Calculations on IrPtCu2Al8 [No. 89] with PET-MAD-S 1.6 (machine-learned potential) yield a volume of 15 A^3/atom.

Calculations on TaNbW2Se8 [No. 25] with GFN1-xTB (tight binding) yield a volume of 18 A^3/atom.

With DFT (PBEsol), we obtain for hafnium germanate [No. 88] a volume of 10 A^3/atom. In the lab, it shows a volume of 10.34 Å³/atom (diffraction).

With MACE-MPA-0 (machine-learned potential), we obtain for TiIn3O6 [No. 146] a volume of 13 A^3/atom.

Calculations on AgHgLi6 [No. 123] with SevenNet-l3i5 (machine-learned potential) yield a volume of 17 A^3/atom.

With PET-OMat-S (machine-learned potential), we obtain for CoAg2Sn2 [No. 187] a volume of 19 A^3/atom.

Calculations on BiSb3Se2Te4 [No. 8] with PET-OMAD-S (machine-learned potential) yield a volume of 30 A^3/atom.

Calculations on L12 Ni3Pt [Pm-3m] with DFT (PBEsol) yield a volume of 12 A^3/atom.

With DFT-LDA, we obtain for PbBrI [No. 160] a volume of 36 A^3/atom.

Calculations on HfTa2O6 [No. 164] with MACE-MPA-0 (machine-learned potential) (remark: doubtful: it relaxed to a cell whose proportions differ from the given one's by over 8%) yield a volume of 11 A^3/atom.

With MACE-MPA-0 (machine-learned potential), we obtain for CoRhAgCu [No. 1] a volume of 14 A^3/atom.

Calculations on Ti2S3Se [No. 8] with DFT-LDA yield a volume of 18 A^3/atom.

With MACE-MPA-0 (machine-learned potential), we obtain for CoCrSi2 [P21] a volume of 12 A^3/atom.

Calculations on Mg6SeS5 [No. 157] with PET-MAD-S 1.6 (machine-learned potential) yield a volume of 23 A^3/atom.

Calculations on HfZr3Au6In6 [No. 121] with r2SCAN meta-GGA yield a volume of 20 A^3/atom.

Calculations on Li3LaCS [No. 156] with DFT (PBE) yield a volume of 15 A^3/atom.

Calculations on monoclinic cobalt monogermanide [No. 12] with SevenNet-0 (machine-learned potential) yield a volume of 13 A^3/atom.

With MACE-MPA-0 (machine-learned potential), we obtain for ScInO3 [No. 155] a volume of 13 A^3/atom.

Calculations on Hf2VCN2 [No. 44] with DFT (PBEsol) (remark: not the ground state; doubtful) yield a volume of 11 A^3/atom.

Calculations on NiTi2 [Fm-3m] with MEAM (force field) yield a volume of 16 A^3/atom. Measurements on NiTi2 (Fd-3m) find a volume of 15.11 Å³/atom (diffraction).

Calculations on NiAs-type CrTe [P63/mmc] with MACE-MPA-0 (machine-learned potential) yield a volume of 23 A^3/atom. Experiment gives it a volume of 21.31 Å³/atom (diffraction).

With rigid-ion Morse (force field), we obtain for zirconium dioxide [No. 12] a volume of 15 A^3/atom. Measurements on ZrO2 (P21/c) find a volume of 11.72 Å³/atom (diffraction).

With PBE+D3(BJ), we obtain for SbI3Cl7F [No. 1] a volume of 31 A^3/atom.

Calculations on GaInSb2 [P3m1] with SevenNet-0 (machine-learned potential) yield a volume of 33 A^3/atom.

Calculations on zinc-blende gallium antimonide with PBE+D4 yield a volume of 29 A^3/atom.

Calculations on Sn2S3Se [No. 12] with PET-MAD-S 1.6+D3(BJ) (machine-learned potential) yield a volume of 24 A^3/atom.

Calculations on zinc-blende SiGe with DFT (PBEsol) yield a volume of 21 A^3/atom.

With PET-OMat-S (machine-learned potential), we obtain for SnSiC2 [No. 122] a volume of 13 A^3/atom.

Calculations on wurtzite cadmium telluride with PET-OMat-S (machine-learned potential) yield a volume of 36 A^3/atom. Experimentally, CdTe (F-43m) has a volume of 34.01 Å³/atom (diffraction).

Calculations on Co4Al3Fe [No. 229] with EAM (force field) yield a volume of 13 A^3/atom.

With PET-OMat-S (machine-learned potential), we obtain for Cd3ZnS4 [Cm] a volume of 25 A^3/atom.

With PET-MAD-S 1.6 (machine-learned potential), we obtain for Hf2Zr2NbC3N2 [Imm2] a volume of 12 A^3/atom.